Simulation summary

CuBiSF2 (space group Cmcm, #63) / r2SCAN + SOC / r2SCAN+SOC band gap 1.58 eV
MgCdGe2As4 (space group I-4) / r2SCAN + SOC / r2SCAN+SOC band gap 0.74 eV
ThNaCsBr6 (space group P-31c, #163) / r2SCAN + SOC / r2SCAN+SOC band gap 4.38 eV
Sr2GeBr6 (space group P21/c, #14) / r2SCAN + SOC / r2SCAN+SOC band gap 3.46 eV
SrCaGe2O6 (space group C2/c) / r2SCAN + SOC / r2SCAN+SOC band gap 3.61 eV
K2GeI6O18 (space group R-3, #148) / r2SCAN + SOC / r2SCAN+SOC band gap 3.61 eV
Sr2MgMoO6 (strontium magnesium molybdenum oxide) (space group P21/c, #14) / r2SCAN + SOC / r2SCAN+SOC band gap 2.58 eV [experiment: Sr2MgMoO6 (I4/m): band gap 2.7 eV (powder, diffuse reflectance)]
Cs2Sb2O5 (space group P1, #1) / r2SCAN + SOC / r2SCAN+SOC band gap 3.85 eV
CdSrGeCl6 (space group P42nm, #102) / r2SCAN + SOC / r2SCAN+SOC band gap 3.46 eV
BiCuHfS4 (space group Imma) / r2SCAN + SOC / r2SCAN+SOC band gap 0.59 eV
fergusonite LuNbO4 (space group C2/c) / r2SCAN + SOC / r2SCAN+SOC band gap 4.06 eV
Ge(BF4)2 (space group C2) / r2SCAN + SOC / r2SCAN+SOC band gap 6.25 eV
SnK2As2Se6 (space group P-3, #147) / r2SCAN + SOC / r2SCAN+SOC band gap 0.98 eV
InYTe2 (space group P2/m, #10) / r2SCAN + SOC / r2SCAN+SOC band gap 0.73 eV
NaCaInBr6 (space group P-31c) / r2SCAN + SOC / r2SCAN+SOC band gap 3.05 eV
Ba4GeP4 (space group P-43n, #218) / r2SCAN + SOC / r2SCAN+SOC band gap 1.26 eV
C7H9LiO9S (space group P-1, #2) / r2SCAN + SOC / r2SCAN+SOC band gap 3.24 eV
MoO5Te (space group Cc, #9) / r2SCAN + SOC / r2SCAN+SOC band gap 2.37 eV
C3H6N2O (space group I41/a, #88) / r2SCAN + SOC / r2SCAN+SOC band gap 5.51 eV
Cd3CaCs4Br12 (space group Im-3m, #229) / r2SCAN + SOC / r2SCAN+SOC band gap 2.38 eV
C24H20AsI (space group I-4) / r2SCAN + SOC / r2SCAN+SOC band gap 2.17 eV
AuBaH2 (space group P21/c, #14) / r2SCAN + SOC / r2SCAN+SOC band gap 1.34 eV
Ti3MgLa2Ca2O12 (space group P1, #1) / r2SCAN + SOC / r2SCAN+SOC band gap 2.67 eV
Mo2Ag6O7ClF3 (space group P3m1, #156) / r2SCAN + SOC / r2SCAN+SOC band gap 1.95 eV